{"formula": "Ag5CuSn2", "sg": "Pmm2", "xc": "r2SCAN", "density of states within about 0.2 eV of the Fermi energy [states/eV per atom]": 0.249}
{"formula": "PtSi", "sg": "P213", "xc": "PBEsol", "density of states within about 0.2 eV of the Fermi energy [states/eV per atom]": 0.238}
{"formula": "titanium(IV) telluride (TiTe2)", "case": "2D sheet", "xc": "PBEsol", "electron work function [eV]": 4.84}
{"formula": "Ta2V2C3Si", "sg": "R3m, No. 160", "xc": "LDA", "density of states within about 0.2 eV of the Fermi energy [states/eV per atom]": 0.573}
{"formula": "ordered Ta0.25Nb0.75N", "sg": "P3m1, No. 156", "case": "at 6 GPa", "xc": "LDA", "volume per atom [Å^3/atom]": 10.3}
{"formula": "GeSiN2O", "sg": "Cm, No. 8", "case": "(100)-plane biaxial strain: -1.5%", "xc": "PBEsol", "longest Ge–neighbour distance in the first coordination sphere [Å]": 1.838, "strain component in the direction normal to (100) [%]": 0.302}
{"formula": "Li6ZnO4", "sg": "P42/nmc, No. 137", "case": "(001)-plane biaxial strain: +0.5%", "xc": "PET-OMAD-S (machine-learned potential)", "frequency of the lowest Γ-point optical mode (negative values denote imaginary frequencies) [cm-1]": 132.5}
{"formula": "Nb6AlAs", "sg": "Pm-3, No. 200", "xc": "LAK", "calculated band gap [eV]": 0.00}
{"formula": "VSi3C4", "sg": "P3m1, No. 156", "case": "in the unit cell of ZrSi3C4", "xc": "PBE", "mean distance to the closest neighbouring atom [Å]": 1.963, "mean distance d_avg of the 4 nearest atoms from the V site [Å]": 2.037}
{"formula": "ZnS", "sg": "R3m", "xc": "PBEsol", "remark": "without LO-TO splitting", "highest-frequency Γ mode without LO–TO splitting [cm-1]": 337, "expt.": "ZnS (F-43m): highest zone-centre phonon 277 cm⁻¹ (Raman scattering at room temperature)"}
{"formula": "VTa2NbO8", "sg": "Cmmm, No. 65", "case": "(010)-plane biaxial strain: -2%", "xc": "CHGNet 0.3.0 (machine-learned potential)", "E(ε) − E(0) [meV per atom]": 12.37, "avg. in-plane stress (+ = tension) [GPa]": -8.831}
{"formula": "ordered Sn0.25Si0.25Ge0.5", "sg": "P63mc, No. 186", "case": "(0001)-plane biaxial strain: -1.6%", "xc": "PBEsol", "strain component in the direction normal to (0001) [%]": 0.689}
{"formula": "ThRu2Ga2", "sg": "I4/mmm, No. 139", "xc": "PBEsol", "E_form [eV/atom]": -0.49}
{"formula": "TiGeSi2O8", "sg": "Imm2", "xc": "rigid-ion Morse (force field)", "volume per atom [Å^3/atom]": 9.2}
{"formula": "HfNb2Fe2Al6", "sg": "Pmmn", "xc": "PBE", "lattice parameter a [Å]": 5.223, "unit-cell edge length b [Å]": 8.539, "cell parameter along the c axis [Å]": 7.704}
{"formula": "cubic PbHfO3", "sg": "Pm-3m", "xc": "LDA", "calculated smallest valence-to-conduction band gap at the same k-point [eV]": 2.409, "expt.": "PbHfO3 (perovskite, Pbam): band gap 3.4 eV (optical measurement)"}